Computed values

## Ga3In3N4As2 [Cm]
PET-OMat-S (machine-learned potential) results
bulk modulus K: 93 GPa

## willemite-II Si3N4 [I-43d]
PBEsol results
static dielectric constant κ: 9.5
lab value: Si3N4 (amorphous): static permittivity 7.5

## CaY2Ge2 [P4/mbm]
PET-OMat-S (machine-learned potential) results
remark: without LO-TO splitting
highest Γ-point phonon frequency: 218 cm^-1

## Sr4Te3Se [Pm-3m]
MACE-MPA-0 (machine-learned potential) results
E_form: -1.82 eV atom⁻¹

## Ba2ZnMoO6 [Fm-3m], at 16 GPa
PBE results
remark: doubtful
static dielectric constant κ: 23.7

## Pt2SSe3, nanosheet, -2% biaxial strain in its plane
PBE results
remark: doubtful
E_vac − E_CBM: 4.13 eV

## HfV4Bi9 [P4/n]
PBE results
lattice parameter along the a axis: 9.033 Å
unit cell dimension c: 8.619 Å

## CdGePSb [R3m]
PBEsol results
lattice parameter along the a axis: 4.150 Å
unit cell dimension c: 21.57 Å
ρ_calc: 5.229 g cm⁻³
mean distance to the closest neighbouring atom: 2.535 Å

## Ti2NbVN4 [C2/m], +3.6% biaxial strain in the (001) plane, other dimensions held
PET-MAD-S 1.6 (machine-learned potential) results
E_strain: 45.27 meV atom⁻¹
average of the two in-plane principal stresses (tension taken as positive): 19.16 GPa

## MoNb7N8 [P2/m]
PBE results
calculated band gap: 0.00 eV

## PdSeS [P21/c]
rev-vdW-DF2 results
remark: without LO-TO splitting
highest Γ-point phonon frequency: 408 cm^-1

## wurtzite CdS [P63mc]
LDA results
cell volume per atom: 23.8 Å^3/atom
lab value: volume 25.12 Å³/atom (diffraction)

## MoSTe [R3m]
GW (G0W0@PBEsol) results
calculated direct band gap: 1.846 eV

## hafnium titanate (HfTiO4) [P-4m2]
GW (G0W0@LDA) results
calculated band gap: 3.99 eV
lab value: HfTiO4 (orthorhombic, Pbcn): optical gap 3.42 eV (film, annealed, indirect allowed transition, XPS Hf:Ti 0.38:0.62, optical absorption)

## MgCu4Sn [F-43m], +1% uniaxial strain along [110]
r2SCAN results
cell volume per atom: 14.3 Å^3/atom

## TaNbVN3 [Pm], -2.4% biaxial strain in the (100) plane
PBE results
calculated band gap: 0.00 eV